r2SCAN+D4 predicts that CsGdHgSe3 (Cmcm) (remark: in its own antiferromagnetic order) has a net magnetic moment of 0.00 μB per atom.
hybrid DFT (HSE06) predicts that La3Ni (Pnma) has a net magnetic moment of 0.00 μB per atom.
vdW-DF-cx predicts that α-gadolinium metal (remark: in its own antiferromagnetic order) has a net magnetic moment of 0.00 μB per atom. When it is measured, the saturation moment per atom is 7.63 μB (low-temperature saturation magnetization).
optB88-vdW predicts that rock-salt niobium(IV) carbide (Fm-3m) has a net magnetic moment of 0.00 μB per atom.
HSE06+D3 predicts that chromium aluminum carbide MAX phase (P63/mmc) has a net magnetic moment of 0.11 μB per atom.
hybrid DFT (HSE06) predicts that A15 Cr3Ga (remark: in its own antiferromagnetic order) has a net magnetic moment of 0.00 μB per atom.
HSEsol gives La3Si2 (P4/mbm) a net magnetic moment of 0.12 μB per atom.
B3LYP predicts that Heusler Mn2VGa has a net magnetic moment of 1.25 μB per atom. Measurements on it find a net moment of 0.47 μB/atom (at 5 K, on a polycrystal).
r2SCAN+U predicts that perovskite potassium nickel trifluoride (Pm-3m) (remark: in its own antiferromagnetic order) has a net magnetic moment of 0.00 μB per atom.
B3LYP predicts that LiCa3OsO6 (R-3c) (remark: in its own antiferromagnetic order) has a net magnetic moment of 0.00 μB per atom.
r2SCAN0 gives CsTi3Bi5 (P6/mmm) a net magnetic moment of 0.00 μB per atom.
SCAN gives BaIrO3 (barium iridate) (Pm-3m) (remark: in its own antiferromagnetic order) a net magnetic moment of 0.00 μB per atom. In the lab, BaIrO3 (9R, C2/m) shows a saturation moment per atom of 0.006 μB (single crystal, weak ferromagnetism, approximate, below Tc).